Simulation summary

At the PET-OMAD-S (machine-learned potential) level, Zr3MoN4 (Cmmm) (+0.75% uniaxial strain along [010]) shows an energy relative to the unstrained structure of 1.057 meV atom⁻¹ and a uniaxial stress (tension positive) of 3.834 GPa.

According to PBEsol, GaNiO₃ (R3̄) (remark: not the ground state) has a volume per atom of 9.3 Å³ per atom.

At the PBEsol level, a sheet of CoO2 (+1.6% uniaxial strain in its plane, at right angles to a shortest lattice vector) shows a net magnetization of 0.33 μB/atom.

At the GFN1-xTB (tight binding) level, Ga3Al3AsP5 (P1) (remark: without LO-TO splitting) shows a maximum zone-center phonon frequency (no LO-TO splitting) of 394 cm^-1.

At the PBE+U level, Gd3Cu4Ga4 (Cm) shows a cell parameter a of 7.465 Å, a b lattice parameter of 10.62 Å, a lattice constant c of 6.509 Å and a cell angle beta (conventional cell) of 125.0 deg.

According to PET-OMat-S (machine-learned potential), Ni₄SiV₃ (Pm) has a formation energy per atom of -0.23 eV/atom.

At the LDA level, ordered SnSe₀.₅Te₀.₅ (P4/mmm) ((100)-plane biaxial strain: +0.75%) shows a volume per atom of 28.2 Å³ per atom.

At the PBE level, K₂SnCl₆ (Fm3̄m) (remark: doubtful) shows an orientationally averaged effective hole mass (harmonic average) of 1.197 mₑ.

According to LAK, YTaO₄ (Cmmm) has a calculated minimum direct band gap of 3.265 eV. Experiment gives YTaO4 (C2/c) an optical gap of 5.0 eV (single crystal, absorption edge from Tauc plots of polarized transmittance).

According to PBE, AlTaO4 (C2/m) (+4.5% uniaxial strain along [010]) has a longest Al–X distance (X = first-shell neighbor) of 2.035 Å and a mean strain normal to the load axis of -1.031 %.

At the LAK level, CoNi₃Si₈ (Cmmm) shows a density of states N(E) averaged over approximately E_F ± 0.4 eV of 0.149 states/eV per atom.

According to PBE, HfTiCSi (R3m) ((0001)-plane biaxial strain: +4.5%) has a calculated band gap of 0.00 eV.

According to r2SCAN, ordered AlP₀.₅As₀.₅ (R3m) ((0001)-plane biaxial strain: +2.4%) has a calculated band gap of 1.73 eV.

According to HSE06@PBE, K₄CdP₂ (R3̄m) has a calculated minimum direct band gap of 1.616 eV.

According to LDA, Li₄CoCuIn₂ (R3m) has a net magnetization of 0.00 μB/atom.

At the HSEsol level, Li₂HfWO₆ (R3) (fixed Li₂TiWO₆ cell) shows a calculated minimum direct band gap of 4.585 eV.

According to PBEsol, polar orthorhombic HfO₂ (Pca2₁) ((001)-plane biaxial strain: -3.6%) has an energy relative to the unstrained structure of 45.72 meV atom⁻¹ and a mean in-plane stress σ_∥ (positive = tensile) of -19.72 GPa.

According to PBEsol, SrCo₂Ge₂ (I4/mmm) has a ρλ along the c-axis of 16.22 10⁻¹⁶ Ω m².

According to PBEsol, In₂AlGaSb₄ (P3m1) has a volume per atom of 31.8 Å³ per atom.

At the MACE-MPA-0 (machine-learned potential) level, Ba₂PdWO₆ (Fm3̄m) shows a softest optical mode frequency at q = 0 (negative if unstable) of -83.44 cm^-1.

According to PBEsol, antifluorite K₂O (+1.6% axial strain along [111] at fixed cross-section) has a softest optical mode frequency at q = 0 (negative if unstable) of 152.4 cm^-1, a one-third of the trace of the high-frequency dielectric tensor of 3.210, a polarization-averaged long-wavelength refractive index of 1.792 and a linear birefringence (e-ray index minus o-ray index) of -0.003.

At the SevenNet-l3i5 (machine-learned potential) level, W5B2Si (I4/mcm) shows a B_0 of 333 GPa.

According to PBE, HgZnSSe (R3m) ((0001)-plane biaxial strain: +3%) has a softest optical mode frequency at q = 0 (negative if unstable) of 35.33 cm^-1.

At the PBEsol level, PtAgCuAl (Pmmm) (under 6 GPa pressure) shows a volume per atom of 13.7 Å³ per atom.

At the GW (G0W0 from PBEsol) level, wurtzite GaP (P63mc) shows a calculated band gap of 1.98 eV. In the lab, GaP (P63mc) shows a band gap of 2.19 eV (nanostructure, film, 10 K, photoluminescence excitation).

According to PBE, Fe₂CoNiB₂ (Fmm2) has a formation energy per atom of -0.24 eV/atom.

According to PET-OMat-S (machine-learned potential), Nb4C3Al (P63/mmc) has a formation energy per atom of -0.55 eV/atom.

According to PET-MAD-S 1.6 (machine-learned potential), Hf₂ZrTiN₄ (Pmm2) ((001)-plane biaxial strain: +2%) has an energy relative to the unstrained structure of 12.09 meV atom⁻¹ and a mean in-plane stress σ_∥ (positive = tensile) of 8.328 GPa.

According to PBE, TaV3O8 (Cmmm) has a volume per atom of 10.6 Å³ per atom.

According to PET-OMat-S (machine-learned potential), zinc blende InP (F4̄3m) (uniaxial strain ∥ [110]: -2%) has a softest optical mode frequency at q = 0 (negative if unstable) of 285.4 cm^-1.

According to PBEsol, Pb₃SSe₂ (P3̄m1) has a formation energy per atom of -0.33 eV/atom.

According to SevenNet-l3i5 (machine-learned potential), PtAgCuIn (Pmmm) has a formation energy per atom of -0.17 eV/atom.